CrPtS4 (P2/m) / LAK / net magnetic moment μ: 0.43 μB/atom
TiMoN2 (P-3m1) / PBE (remark: without LO-TO splitting) / highest phonon wavenumber at q = 0 (without LO–TO splitting): 593 cm^-1
InAlGa2O6 (R3) / PBE0@PBE / calculated min. direct gap: 5.109 eV
Mn3Co6Al2Sb (P-3m1) / PBE (remark: doubtful: the average over energy may be far from the value at the Fermi level itself, and can even change the other way) / electron spin polarization in an energy window around E_F: 64.51 %
TiO2 (P6_222) / PBE / volume per atom: 20.0 A^3/atom [measured: TiO2 (P42/mnm): volume = 10.39 Å³/atom (diffraction)]
RhSr2O4 (I4/mmm), at 6 GPa / PBE / volume per atom: 13.4 A^3/atom
SnGeO4 (P-42_1m) / rigid-ion Morse (force field) / volume per atom: 10.6 A^3/atom
FeAu2ScO4 (C2/m), -0.5% biaxial strain in the (001) plane / vdW-DF-cx / net magnetic moment μ: 0.00 μB/atom